First-principles data

Calculations on Ba3O9SnTi2 [No. 65] (under 10 GPa) with rigid-ion Morse (force field) yield a volume of 12.5 A^3/atom.
Calculations on MoNbSi8Ti2Zr4 [No. 8] (-2.4% strain applied along the [010] axis) with PET-OMat-S (machine-learned potential) yield a volume of 16.2 A^3/atom.
Calculations on SSeSn2 [No. 166] (R-3m configuration, 38% heteroatomic pairs) with DFT (PBE) yield a volume of 26.7 A^3/atom.
Calculations on Ge7Si [Cm] with PET-OMat-S (machine-learned potential) yield a volume of 23.4 A^3/atom.
Calculations on TiCo2Al [P4/mmm] with PW91 yield a volume of 12.4 A^3/atom.
With DFT (PBEsol), we obtain for O5VW [No. 31] (+1.2% (001) biaxial strain) a volume of 12.7 A^3/atom.
With PET-MAD-S 1.6 (machine-learned potential), we obtain for Cd2STe [No. 59] a volume of 24.1 A^3/atom.
With PW91, we obtain for CuPt-ordered AsGa2P a volume of 22.5 A^3/atom.
With PET-OMAD-S (machine-learned potential), we obtain for Ag3Ge2Zn3 [No. 25] (+2.4% (001) biaxial strain) a volume of 16.4 A^3/atom.
Calculations on PbZrO3 [Amm2] (+2% biaxial strain in the (001) plane) with MACE-MPA-0 (machine-learned potential) yield a volume of 15.6 A^3/atom. Experimentally, unstrained PbZrO3 (Amm2) has a volume of 14.36 Å³/atom (diffraction).
Calculations on MgZn3O4 [P3m1] (-1% biaxial strain in the (0001) plane) with DFT (PBEsol) yield a volume of 11.7 A^3/atom.
With revPBE, we obtain for InLi [No. 123] a volume of 20.5 A^3/atom. In the lab, InLi (Fd-3m) shows a volume of 19.53 Å³/atom (diffraction).
Calculations on C (carbon) [No. 227] (+0.5% (111) biaxial strain) with r²SCAN+D3(BJ) yield a volume of 5.7 A^3/atom. In the lab, unstrained C (Fd-3m) shows a volume of 5.67 Å³/atom (303 K, diffraction).
With PET-OMat-S (machine-learned potential), we obtain for NbO8TiV2 [No. 6] (remark: doubtful: it relaxed to a cell whose proportions differ from the given one's by over 8%) a volume of 17.9 A^3/atom.
Calculations on ZrPtSi2 [Pmc21] (+2% uniaxial strain along [010]) with PET-OMAD-S (machine-learned potential) yield a volume of 16.3 A^3/atom.
With DFT (PBEsol), we obtain for GaIn2N8Sc5 [No. 8] a volume of 11.3 A^3/atom.